Simulation summary

crystal  space group  case  functional  remark  result  lab value
vacancy-ordered double perovskite Cs2TeCl6  Fm-3m  (111) surface, 18.7 Å film  DFT (PBEsol)  -  theoretical band gap 2.76 eV  bulk Cs2TeCl6 (Fm-3m): optical gap 3.15 eV (powder, 300 K, UV-vis absorption)
L12 Fe3Pt  Pm-3m  -  PW91  -  magnetic moment 2.11 μB per atom  Fe0.75Pt0.25 (alloy, Fm-3m): saturation moment per atom 2.2 μB (magnetization)
monoclinic AlAuC2N4  C2/m  neutral Al(i) defect, simulation box of 24 atoms  DFT (PBE)  -  largest shift of a host atom 0.845 Å  -
monoclinic GeSiTi  C2/c  (001) facet, film 4.3 angstroms in thickness  r2SCAN meta-GGA  -  density of states within about 0.2 eV of the Fermi level 0.652 states/eV per atom  -
monoclinic Al4AsP3  Pm  neutral V(As) defect (site 1 of 2), 32-atom supercell, elemental reference states  DFT (PBEsol)  -  formation energy 3.89 eV  -
Co  Fm-3m  (001) surface, 7.0 Å film  DFT (PBE)  -  mean distance to the nearest neighbour 2.439 Å; distance between the film's outermost nuclei 5.184 Å; shortest distance between two atoms 2.439 Å  -
HfMoN2  P3  neutral Mo-on-Hf antisite (6-fold site), 36-atom cell  vdW-DF  -  density of states within about 0.4 eV of the Fermi level 0.320 states/eV per atom  -
Li4Sc2BiSbS8  P-1  -  LAK  -  electron effective mass 0.92 electron masses  -
rock-salt BaSe  Fm-3m  -  DFT (PBEsol)  -  lattice constant a 6.579 Å; density 5.046 g/cm³; mean distance to the nearest neighbour 3.289 Å; shortest distance between two atoms 3.289 Å  a = 6.59 Å (rock salt), density 5.02 g/cm³ (B1)
monoclinic CdHg4STe4  Cm  -  Stillinger-Weber (force field)  -  shear modulus (Hill average) 16.11 GPa; Young's modulus (Hill average) 43.33 GPa; highest zone-centre vibration of the computed cell 325.2 cm⁻¹; energy of mixing from Hg5STe4 and Cd5STe4 in the Imm2 structure 4.578 meV/atom; Poisson's ratio (Hill average) 0.345; longitudinal speed of sound in a polycrystal 2.992 km/s  -
monoclinic MgS3Te3Zn5  Pm  neutral Zn(Te) defect (site 1 of 3), 24-atom supercell, elemental reference states  r2SCAN meta-GGA  -  formation energy 3.44 eV  -
trigonal C6Ge2PbSi3  P31m  -  DFT (PBEsol)  -  density 5.893 g/cm³; mean distance to the nearest neighbour 1.933 Å; lattice constant a 5.583 Å; lattice constant c 5.312 Å; mean distance from Ge to its 4 nearest neighbours 1.949 Å; mean distance from Pb to its 4 nearest neighbours 2.210 Å  -
trigonal GeSi  P-3m1  B(Si) defect (next to 4 Si), doped at 1 in 16, biaxially strained by -1.2% in the (0001) plane  DFT (PBE)  -  substitution energy 0.50 eV  -
rhombohedral ZrTiN2 (zirconium titanium nitride)  R-3m  -  DFT (PBEsol)  -  lattice constant a 3.109 Å; lattice constant c 15.15 Å  -
tetragonal YNi2Si2 (yttrium nickel silicide)  I4/mmm  (100) facet, film 5.9 angstroms in thickness  DFT (PBEsol)  -  work function 4.19 eV  -
cubic Ge3N4  I-43d  C(N) defect, on 1 of 16 sublattice sites  AM05  -  net spin moment of the cell 0.999 μB; largest spin moment on one atom 0.356 μB  -
Ga4PAs2Sb  Cm  (010) surface, 10.3 Å film  DFT (PBE)  -  ionization energy 4.88 eV  -
alpha-V2O5  Pmmn  (010) surface, 11.6 Å film  DFT (PBEsol)  -  electron affinity 5.44 eV  V2O5 (Pmmn): electron affinity 6.46 eV
monoclinic FeMoSi2 (iron molybdenum silicide)  P2_1  -  DFT (PBEsol)  -  magnetic moment 0.07 μB per atom  -
15R-SZn  -  -  DFT (PBE)  -  theoretical widest gap near the Fermi level 2.172 eV; theoretical gap between filled and empty levels 2.172 eV  SZn (phase not stated): band gap 3.7 eV (0 K)
In2SeS  R3m  -  PBE+D3  doubtful: it includes the strain energy of another functional's geometry  formation energy -0.58 eV per atom  -
WSiGe  Pmmn  (010) surface, 16.1 Å film  r2SCAN meta-GGA  -  density of states within about 0.2 eV of the Fermi level 0.393 states/eV per atom  -
rhombohedral Fe-Co compound Fe3Co2  R-3m  (0001) facet, film 8.2 angstroms in thickness  DFT (PBE)  -  mean distance to the nearest neighbour 2.366 Å; distance between the film's outermost nuclei 7.011 Å; shortest distance between two atoms 2.280 Å  -
ZrCl4  P2/c  -  PBE+D3(BJ)  -  mean electronic relative permittivity 3.372; long-wavelength refractive index (mean over directions) 1.836  -
rhombohedral Al6C3N2  R-3m  O(N) defect, on 1 of 6 sublattice sites  DFT (PBE)  -  lattice constant a 3.281 Å; lattice constant c 40.44 Å; mean distance from the doped site to its 4 nearest neighbours 2.064 Å; change in volume per atom 0.205 %  -
monoclinic GeO4Si  P2_1  (100) facet, film 4.4 angstroms in thickness  HSEsol  -  electron affinity 3.59 eV  -
monoclinic Al2GaO12P3  C2  -  SevenNet-0 (machine-learned potential)  -  formation energy -2.52 eV per atom  -
Ti2SiGe  C2/m  (010) surface, 7.3 Å film  r2SCAN meta-GGA  -  work function 4.01 eV  -
orthorhombic Li  Cmcm  -  DFT (PBE)  -  lattice constant a 3.045 Å; lattice constant b 5.302 Å; lattice constant c 4.987 Å; density 0.573 g/cm³; mean distance to the nearest neighbour 3.045 Å; mean distance from Li to its 12 nearest neighbours 3.053 Å  Li (bcc, Im-3m): density 0.53 g/cm³ (293 K)
2H-CSi  P6_3mc  (10-10) facet, 5.4 Å film with H-terminated surfaces  optB88-vdW  -  ionization energy 5.18 eV  -
CuAl5O8  Pmna  -  RPBE  doubtful: it includes the strain energy of another functional's geometry  formation energy -2.41 eV per atom  -
tetragonal AsAuCu2S4  P-42m  Zn(Au) defect, on 1 of 4 sublattice sites  DFT (PBE)  -  lattice constant a 5.466 Å; lattice constant c 5.377 Å; mean distance from the doped site to its 4 nearest neighbours 2.342 Å; change in volume per atom -0.504 %  -